Benchmark for Ca2BN2Cl (Pnma)

Volume
- calculated, PET-OMat-S (machine-learned potential): 17.3 Å³/atom
- calculated, r²SCAN: 16.95 Å³/atom
- calculated, PBEsol: 16.59 Å³/atom
- lab: 16.94 Å³/atom (diffraction)

Band gap
- calculated, r²SCAN: 3.89 eV
- calculated, PBEsol: 3.36 eV
- calculated, optB88-vdW: 3.47 eV
- calculated, TASK: 5.34 eV
- calculated, DD-RSH-CAM: 5.73 eV
- calculated, HSE06: 4.56 eV
- lab: 3.99 eV (powder, diffuse reflectance)